NiPS (P213): calculated and measured properties

Lattice constant a. Experiment gives 5.544 Å. Calculations give 5.551 Å with DFT-PBE.

Volume. In the lab it is 14.16 Å³/atom (diffraction). Calculations give 14.26 Å³/atom with DFT-PBE and 14.17 Å³/atom with DFT-r2SCAN.